With PET-OMAD-S (machine-learned potential), we obtain for Hf$_4$Si$_3$GeS$_4$ (space group I-42m) a formation energy of -1.24 eV per atom.
Calculations on WC-type molybdenum mononitride with WC yield a formation energy of -0.52 eV per atom. Experimentally, MoN (phase not stated) has a formation enthalpy of -17 kcal/mol.
Calculations on B2 NiGa (space group Pm-3m) with GGA-PBEsol yield a formation energy of -0.42 eV per atom. Experimentally, it has a formation enthalpy of -89.81 kJ/mol (powder, 298 K, direct synthesis calorimetry).
With SevenNet-l3i5 (machine-learned potential), we obtain for Ti$_3$HfCN$_3$ (space group P4mm) a formation energy of -1.58 eV per atom.
Calculations on NiH (space group Fm-3m) with r²SCAN yield a formation energy of -0.01 eV per atom. In experiments on it, the formation enthalpy is -4.4 kJ/mol.
Calculations on B19 MoIr with r²SCAN yield a formation energy of -0.34 eV per atom.
With PET-OMAD-S (machine-learned potential), we obtain for TiTaMoAl$_5$ (space group P4/mmm) a formation energy of -0.25 eV per atom.
Calculations on MgHgSe2 (space group R3m) with GGA-PBEsol yield a formation energy of -0.70 eV per atom.
Calculations on NiCuAl (space group I4mm) with PET-OMat-S (machine-learned potential) yield a formation energy of -0.35 eV per atom.
With MS2, we obtain for HfSnC2 (space group P-4m2) (remark: doubtful: it includes the strain energy of another functional's geometry) a formation energy of 0.31 eV per atom.
Calculations on Al4AsP3 (space group P-43m) with PET-OMAD-S (machine-learned potential) yield a formation energy of -0.53 eV per atom.
Calculations on Heusler HfPd$_2$Al (space group Fm-3m) with TPSS (remark: doubtful: it includes the strain energy of another functional's geometry) yield a formation energy of -0.81 eV per atom.